DFT results

Crystal  Symmetry  System  Theory  Remark  Theoretical band gap [eV]  measured
rhombohedral Cs8BaPbBr12  R-3  -  HSE06@PBE  -  4.86  -
monoclinic Au3Ag(010) surface  C2/m  5.7 Å film  DFT (PBEsol)  -  0.00  -
VN  P63mc  (11-20) surface, 5.9 Å film  DFT (PBEsol)  doubtful: the gap is so narrow that the bands may be crossed or inverted  0.02  bulk VN (NaCl type, Fm-3m): band gap 0 eV (a metal, no gap)
Heusler LiAg2In(110) surface  -  7.1 Å film  DFT (PBE)  -  0.00  -
Sc4Zr2TiO12  R-3  -  DFT-LDA  -  2.95  -
triclinic In4P2AsBi  P1  -  r2SCAN meta-GGA  -  0.00  -
cubic EuTiO3 (ETO)  Pm-3m  -  DFT (PBEsol)  -  0.00  -
orthorhombic Ti2VC3(001) surface  Immm  4.5 Å film  DFT (PBEsol)  -  0.00  -
Sc4InN5  Immm  (010) surface, 6.8 Å film  rev-vdW-DF2  -  0.72  -
tetragonal MoCuAl4  I4/mmm  -  r2SCAN meta-GGA  -  0.00  -
trigonal AlGa3SeS3  P3m1  -  r2SCANh  -  2.22  -
orthorhombic Zr2ScN3  Immm  -  DFT (PBEsol)  -  0.00  -
Si2GeS6  C2  -  PBE0  -  3.66  -
HfTiO4  C2/m  (100) surface, 5.0 Å film  DFT (PBEsol)  -  2.37  HfTiO4 (orthorhombic, Pbcn): optical gap 3.42 eV (nanostructure, nanocrystalline sputtered film, allowed indirect transition, optical transmission)
monoclinic Bi2Sb2SeTe5  Cm  freestanding sheet, 2 layers  HSE06 hybrid DFT  -  0.63  -
Mg2Si (magnesium silicide)  -  (111) surface slab, about 15 Å thick  DFT-LDA  -  0.47  -
trigonal GaAlSb2(11-20) surface  P3m1  6.6 Å film  DFT (PBE)  -  0.48  -
tetragonal calcium titanate  -  -  HSE06 hybrid DFT  -  3.82  CaTiO3 (Pnma): band gap 3.49 eV
cubic SiSn  Fm-3m  -  DFT (PBE)  -  0.00  -
GeSiO4  P-421m  (100) surface, 4.3 Å film  HSE06@PBE  -  4.90  -
hexagonal Co2AsI(11-20) surface  P-6m2  9.0 Å film  DFT (PBE)  -  0.00  -
monoclinic ZnP2O6 (zinc metaphosphate)  C2/c  -  HSE06@PBE  -  6.56  -
tetragonal Mg2Ag(001) surface  I4/mmm  20.2 Å film  DFT (PBEsol)  -  0.00  -
monoclinic Ni3Sn2Sb2(001) surface  C2/m  10.2 Å film  r2SCAN meta-GGA  -  0.00  -
B3AlN4  P3m1  -  DFT (PBEsol)  -  3.38  -
monoclinic Al6As4SbP(010) surface  Cm  18.4 Å film  HSE06@PBE  -  1.46  -
orthorhombic MoGeSi  Cmcm  -  r2SCAN meta-GGA  -  0.00  -
monoclinic ZnHfO2F2  Cm  -  HSE06@PBE  -  5.48  -
rhombohedral Pb2SSe  R-3m  -  HSE06@PBE  -  0.58  PbS0.5Se0.5 (alloy, Fm-3m): band gap 0.33 eV (300 K)
L10 AuAg  P4/mmm  (110) surface, 8.2 Å film  DFT (PBEsol)  -  0.00  -
tetragonal Pd4Se  P-42_1c  -  r2SCAN+rVV10  -  0.00  band gap 0 eV (a metal, no gap)
HfTe5  Cmcm  sheet, 1 layer  RPBE  -  0.00  bulk HfTe5 (Cmcm): band gap 0.01 eV (single crystal, 4.2 K, magneto-infrared Landau level spectroscopy)